DFT results

Formula & Symmetry & Method & Bulk modulus B$_0$ [GPa] & lab value \\
\hline
orthorhombic Bi$_2$Se$_2$S & Pnma, no. 62 & r²SCAN+rVV10 & 36 & - \\
monoclinic Zr$_4$CN$_3$ & C2/m, no. 12 & r2SCAN & 254 & - \\
tetragonal CrO$_5$P & P4/n, no. 85 & r²SCAN+rVV10 & 55 & - \\
ilmenite-type SnTiO$_3$ & R$\bar{3}$, no. 148 & r²SCAN+U+rVV10 & 44 & bulk modulus = 23 GPa (synchrotron powder diffraction in a diamond anvil cell to 19 GPa) \\
cubic Zr$_{31}$CoN$_{32}$ & Pm$\bar{3}$m, no. 221 & r2SCAN & 261 & - \\
orthorhombic Ta$_3$BiO$_9$ & Pnma, no. 62 & r2SCAN & 160 & - \\
monoclinic Al$_7$Ag$_4$ & C2/m, no. 12 & r2SCAN & 100 & - \\
NdBiO2Cl2 & P4mm & r²SCAN+rVV10 & 82 & - \\
rhombohedral AlGaAsP & R3m, no. 160 & r2SCAN & 82 & - \\
triclinic Mo$_3$TiSc$_{17}$O$_{36}$ & P1, no. 1 & r2SCAN & 183 & - \\
orthorhombic TcTiHf & Imma, no. 74 & r2SCAN & 171 & - \\
Th3Si2S & Immm & r2SCAN & 98 & - \\
orthorhombic Sc$_4$KTe$_6$ & Cmcm, no. 63 & r²SCAN+rVV10 & 43 & - \\
triclinic Al$_{11}$O$_{15}$N & P1, no. 1 & r²SCAN+rVV10 & 223 & - \\
HgTe & F-43m & r2SCAN & 40 & bulk modulus = 47.59 GPa \\
tetragonal GaHg$_2$CuSe$_4$ & I$\bar{4}$2m, no. 121 & r²SCAN+rVV10 & 61 & - \\
orthorhombic Pb$_2$TlSe$_3$ & Immm, no. 71 & r²SCAN+rVV10 & 50 & - \\
cubic SnPtY$_2$ & Fm$\bar{3}$m, no. 225 & r2SCAN & 90 & - \\
orthorhombic Ga$_2$Ru & Fddd, no. 70 & r²SCAN+rVV10 & 186 & - \\
orthorhombic GaAlCl$_4$ (gallium(I) tetrachloroaluminate) & Pnna, no. 52 & r²SCAN+rVV10 & 16 & - \\
tetragonal LiScO$_2$ (lithium scandate) & I4$_1$/amd, no. 141 & r2SCAN & 131 & - \\
orthorhombic AlNi$_2$Lu$_2$ & Immm, no. 71 & LDA & 118 & - \\
trigonal AgC$_2$N$_3$ (silver dicyanamide) & P3$_1$21, no. 152 & r²SCAN+rVV10 & 22 & - \\
monoclinic LiSbBr$_4$ & P2/m, no. 10 & r²SCAN+rVV10 & 17 & - \\